Compound & Symmetry & Case & Theory & Remark & Calculated band gap [eV] & experiment \\
\hline
Al4Ga3P6As & R3m & biaxially strained by +1.2% in the (0001) plane & GW (G₀W₀@r2SCAN) & - & 1.95 & - \\
SrGeF & R-3m & +6.75% shear, axes [1-100] and [11-20] & DSH & - & 1.02 & - \\
Bi2YInO6 & Pc & +2.4% biaxial strain in the (001) plane, other dimensions held & HSE06 & - & 4.16 & - \\
ScBi2TiO6 & R3 & - & HSE06 & doubtful: a missing or small moment may come from starting with too little spin, or none & 0.00 & - \\
Hf2VNiSi4 & Pmm2 & - & MS-PBEl & - & 0.00 & - \\
chalcopyrite CuAlS2 & I-42d & - & HSE06 & - & 3.19 & band gap = 3.5 eV (chalcopyrite) \\
AuKPSe3 & C2/m & under uniaxial strain of +2.4% in the [100] direction & GGA-PBEsol & - & 0.66 & unstrained AuKPSe3 (C2/m): band gap = 1.93 eV (powder, 295 K, diffuse reflectance absorption edge) \\
ordered YAs0.5Sb0.5 & P63/mmc & - & SOGGA & - & 0.00 & - \\
MgRuCuZn & Pmmm & +3.6% biaxial strain in the (001) plane, other dimensions held & HSE06 & - & 0.00 & - \\
TaSe2 & Fmm2 & biaxially strained by +2% in the (010) plane, cell otherwise fixed & optB88-vdW & - & 0.00 & unstrained TaSe2 (2H, P63/mmc): band gap = 0 eV (a metal, no gap) \\
NiSi & C2/m & on the lattice of NiGe & HISS & - & 0.00 & unstrained NiSi (Pnma): band gap = 0 eV (metallic, no gap) \\
K3TeO3F3 & R3 & biaxially strained by +3% in the (0001) plane & SOGGA11-X & - & 6.66 & - \\
eriochalcite (H4CuO2Cl2) & - & - & PBEsol0 & - & 4.00 & - \\
post-perovskite MgGeO3 & Cmcm & - & LAK & - & 3.65 & MgGeO3 (Pbca): optical gap = 5.68 eV (polycrystal, 295 K, diffuse reflectance) \\
ordered KTa0.5Nb0.5O3 & R3m & - & GW (G₀W₀@r2SCAN) & - & 3.58 & KTa0.5Nb0.5O3 (alloy): band gap = 3.6 eV \\
RhTi & P4/mmm & biaxially strained by +1% in the (001) plane & AM05 & - & 0.00 & unstrained RhTi (phase not stated): band gap = 0 eV (a metal, no gap) \\